FeSi-type MnSi / DFT-PBE / net spin moment 0.5 μ_B/atom; vs measured: saturation moment per atom 0.2 μB (cubic B20, single crystal, SQUID magnetometry)
CoNiZrTiO6 [R3] / DFT (LDA) / net spin moment 0.5 μ_B/atom
alpha-Co [P6_3/mmc], (0001) surface plane, 9.9 Å thick layer / DFT-PBE / net spin moment 1.7 μ_B/atom
karelianite (V2O3) / RPBE / net spin moment 0.4 μ_B/atom
lacunar spinel V4GaS8 [F-43m] / DFT-PBEsol / net spin moment 0.4 μ_B/atom; vs measured: saturation moment per atom 0.062 μB
Rb2NiO2 [I4/mmm] / DFT-PBE / net spin moment 0.4 μ_B/atom
CoFe [Cmmm], (0 1 0) surface plane, 10.0 Å thick layer / DFT (LDA) / net spin moment 2.1 μ_B/atom
VPt3 [Pm-3m], (1 1 1) surface plane, 9.1 Å thick layer / DFT-PBEsol / net spin moment 0.2 μ_B/atom
MnCoNi [P3m1], (11-20) surface plane, 3.6 Å thick layer / DFT-PBEsol (remark: doubtful) / net spin moment 2.0 μ_B/atom
Na2Li4MnCl8 [I4/mmm] / DFT-HSE06 / net spin moment 0.3 μ_B/atom
Mn2FeCo2Ni7 [Pm] / DFT-PBEsol / net spin moment 1.2 μ_B/atom
Fe2CoPd [P4/mmm] / DFT-PBE / net spin moment 1.9 μ_B/atom